Computed values

InS (P63mc) by DFT-PBEsol -> cell volume per atom 27 Å^3/atom [experiment: InS (Pnnm): volume 23.29 Å³/atom (diffraction)]
BAlN₂ (#31) by SevenNet-l3i5 (machine-learned potential) -> cell volume per atom 8 Å^3/atom
WZ InP, (0001) in-plane biaxial strain of +1% by HSE03 -> calculated bandgap energy 1.4 eV [experiment: InP (wurtzite, P63mc): band gap 1.49 eV (nanostructure, 10 K, transient Rayleigh scattering)]
KIn₂CSb (#99), (001) in-plane biaxial strain of +1.5% by DFT-r2SCAN -> average of the two in-plane principal stresses (tension taken as positive) 0.934 GPa
Pb₃Si₄Ge₇ (#8) by PET-OMat-S (machine-learned potential) (remark: without LO-TO splitting) -> ω_max(Γ) 363 cm^-1
indium aluminum phosphide (In₅AlP₆) (#115), under 3 GPa by vdW-DF (remark: doubtful: the result may owe much to the strain of another method's geometry) -> average electron effective mass 0.12 m_e
hexagonal Rb₃Sb (#194), -4.5% axial strain in the [11̄00] direction by DFT-PBEsol -> mean transverse normal strain 1.332 %
GaAlAsSb (#6) by DFT-PBE -> heat of formation -0.3 eV/atom
AgCu2In (F-43m) by DFT (LDA) -> electronic density of states near the Fermi level (within about 0.2 eV) 0.259 states/eV per atom, ⟨vF⟩ 13.06 10⁵ m/s
NaMnSiO4 (Pnma) by PBE+U -> net magnetic moment μ 0.6 μ_B/atom
europium palladium rhodium germanide (EuPdRhGe₂) (#129) by PBE+U -> largest atomic spin magnetic moment 6.710 μB
cubic BaSnO3 (Pm-3m) by SevenNet-l3i5 (machine-learned potential) -> Hill-averaged shear modulus GH 90.18 GPa, VRH Young's modulus 222.5 GPa, C11 260.6 GPa, C12 78.63 GPa, C44 89.65 GPa, ν_VRH 0.234 [experiment: shear modulus 99.9 GPa (cubic, ceramic, 298 K, about 95% dense), Young's modulus 244 GPa (ceramic, 298 K, 95% dense), Poisson's ratio 0.22 (cubic, ceramic, 298 K, about 95% dense, derived from measured E and G)]
barium manganese antimonide (BaMnSb₂) (#139), (100) in-plane biaxial strain of +2.4% by DFT-PBEsol -> cell volume per atom 30 Å^3/atom [experiment: unstrained BaMnSb2 (I4/mmm): volume 31.22 Å³/atom (diffraction)]
CsCl-type TlI (#221) by LDA (VWN) -> calculated bandgap energy 1.5 eV [experiment: TlI (Cmcm): band gap 2.79 eV]
MoReTe4 (P-6m2) by rev-vdW-DF2 -> cell volume per atom 26 Å^3/atom
β-Si₃N₄ (#176), 4 GPa, relaxed from P63/m by GFN1-xTB (tight binding) -> cell volume per atom 11 Å^3/atom [experiment: Si3N4 (P63/m) at ambient pressure: volume 10.40 Å³/atom (295 K, diffraction)]